Ca2H3NO6 [P-62m] by r2SCAN+D3(BJ)-ATM → ΔEf -1.72 eV/atom
PbCaZr2O6 [P4/mmm] by optB88-vdW (remark: doubtful) → electron effective mass 0.73 m_0
zinc-blende ZnTe by PBE+D3(BJ) → volume per atom 28.2 A^3/atom [lab value: volume 28.08 Å³/atom (diffraction)]
Ba₃O₇Zr₂ [I4/mmm, No. 139], [110]–[001] shear strain: +1.5% by PBEsol (remark: doubtful) → directional harmonic mean hole mass ⟨1/mh*⟩⁻¹ 1.348 m_0
C₂SiTi [P3m1, No. 156], biaxially strained by -1.2% in the (0001) plane by PBE (remark: doubtful) → electron effective mass 0.33 m_0
ordered TiNCl₀.₅Br₀.₅ [Pmm2, No. 25], biaxially strained by -1.5% in the (001) plane by PBE+D3(BJ) → lattice constant a 3.248 Å, unit-cell parameter b 3.870 Å, c 8.103 Å, D_calc 3.898 g/cc, average nearest-neighbor distance 2.155 Å, shortest bond length from N to its first coordination sphere 1.977 Å
HfN₂V [Imm2, No. 44] by PET-OMat-S (machine-learned potential) → GH 179.0 GPa, E_VRH 438.6 GPa, Poisson's ratio νH in the Hill approximation 0.225, longitudinal sound velocity vl (polycrystalline) 6.987 km/s, transverse sound velocity vt of the polycrystalline aggregate 4.161 km/s, Debye temperature derived from elastic moduli 629.5 K
PtS₄Zr [P2/m, No. 10], biaxially strained by -1.5% in the (100) plane by PBE+rVV10L → directional harmonic mean hole mass ⟨1/mh*⟩⁻¹ 0.534 m_0
CdPbSSe [R3m, No. 160], at 4 GPa by revPBE+D3(BJ) → electron effective mass 0.21 m_0
Au₂CuSn₃ [C2/m, No. 12], +2% [010] uniaxial strain, lateral dimensions fixed by PBEsol (remark: doubtful) → E_strain 2.495 meV per atom
CuAu-type Ga₀.₅In₀.₅P, +2.4% equibiaxial strain in (001), other strain components zero by PBEsol → minimum optical phonon frequency ω_min at the Γ point (imaginary modes negative) 83.11 cm-1
Co₂FeSi₆Tm₃ [Immm, No. 71] by PBE → ΔEf -0.63 eV/atom
HfNbO₄ [Pmmn, No. 59], biaxially strained by +0.5% in the (001) plane by PBE → lattice constant a 3.592 Å, unit-cell parameter b 3.610 Å, c 10.36 Å, D_calc 8.292 g/cc, average nearest-neighbor distance 2.055 Å, shortest bond length from O to its first coordination sphere 2.043 Å
CuPt-ordered Ga₀.₅Al₀.₅As, +1.5% strain applied along the [0001] axis by PBE (remark: without LO-TO splitting) → highest optical phonon frequency at Γ 342 cm-1
ordered PbW₀.₅Mo₀.₅O₄ [I-4, No. 82], biaxially strained by +3% in the (100) plane by PBE → calculated bandgap energy 3.06 eV
orthorhombic strontium difluoride by PET-OMAD-S (machine-learned potential) → volume per atom 14.5 A^3/atom [lab value: SrF2 (Fm-3m): volume 15.54 Å³/atom (diffraction)]
ordered Al₀.₅In₀.₅GaO₃ [R3, No. 146] by PBEsol (remark: without LO-TO splitting) → highest optical phonon frequency at Γ 670 cm-1
1T-chromium diselenide by PBE (remark: doubtful: it includes the strain energy of another functional's geometry) → ΔEf -0.46 eV/atom
GeN₄Si₂ [P1, No. 1], +0.5% strain applied along the [010] axis by r2SCAN → E_strain 0.269 meV per atom, uniaxial tensile stress (negative in compression) 1.564 GPa
C₅GeSn₆ [Pmm2, No. 25] by PBE → DOS within ~0.4 eV of EF 0.065 states/eV per atom
IrNiO₆Sr₃ [R-3c, No. 167] by PBE+U → lattice constant a 9.673 Å, c 11.31 Å [lab value: a = 9.609, c = 11.168 Å (rhombohedral K4CdCl6-type spin chain, powder, 2 K, hexagonal setting, neutron diffraction)]
BaNb₂O₆Pb [P4mm, No. 99], biaxially strained by -1% in the (001) plane by PBEsol (remark: doubtful) → E_strain 3.786 meV per atom
MnS [R-3m] by revPBE → largest local spin magnetic moment μ_spin 4.254 μB [lab value: MnS (α, Fm-3m): ordered moment 5 μB (for Mn, low temperature, neutron diffraction)]
NaNbSe₂ [P6₃/mmc, No. 194], biaxially strained by +2.4% in the (0001) plane by vdW-DF-cx → electron effective mass 0.66 m_0